First-principles data

When a neutral O vacancy defect (site 1 of 9) in AlGaO3 in No. 8 (30 atoms per supercell) is calculated with HSE06, the calculated largest spacing between adjacent energy levels near the Fermi level is 4.022 eV and the calculated gap between the highest occupied and lowest unoccupied levels is 4.022 eV. When AlGaO3 (alloy, R-3c) is measured, the band gap is 6.45 eV (film, XPS energy-loss onset).
We ran HSE06 on substitutional Hg on the In site in AlGaInP3 in No. 4 (1/8 substitution) and found that its calculated largest spacing between adjacent energy levels near the Fermi level is 1.978 eV and its calculated gap between the highest occupied and lowest unoccupied levels is 0.000 eV.
We ran DD-r²SCANH on substitutional Mo on the Cr site (site 1 of 2) in Cr2BiAgO8 in No. 82 (1/8 substitution) and found that its calculated largest spacing between adjacent energy levels near the Fermi level is 2.612 eV and its calculated gap between the highest occupied and lowest unoccupied levels is 2.612 eV.
We ran AM05 on AlGa3B4N8 in No. 156 and found that its calculated largest spacing between adjacent energy levels near the Fermi level is 3.235 eV and its calculated gap between the highest occupied and lowest unoccupied levels is 3.235 eV.
We ran PBEsol on a neutral S vacancy defect (site 1 of 2) in a sheet of Pt2SSe3 (36 atoms per supercell) and found that its calculated largest spacing between adjacent energy levels near the Fermi level is 0.443 eV and its calculated gap between the highest occupied and lowest unoccupied levels is 0.443 eV.
We ran optPBE-vdW on a neutral Cd vacancy defect (next to 2 S and 2 Se) in Cd4SSe3 in No. 38 (32 atoms per supercell) and found that its calculated largest spacing between adjacent energy levels near the Fermi level is 0.824 eV and its calculated gap between the highest occupied and lowest unoccupied levels is 0.000 eV.
When a neutral K vacancy defect (6-fold site) in AuK2AsS4 in No. 11 (32 atoms per supercell) is calculated with r2SCAN, the calculated largest spacing between adjacent energy levels near the Fermi level is 1.259 eV and the calculated gap between the highest occupied and lowest unoccupied levels is 0.000 eV.
When substitutional Tl on the In site in InBiO3 in No. 161 (1/8 substitution) is calculated with r²SCAN+SOC, the calculated largest spacing between adjacent energy levels near the Fermi level is 2.834 eV and the calculated gap between the highest occupied and lowest unoccupied levels is 2.834 eV.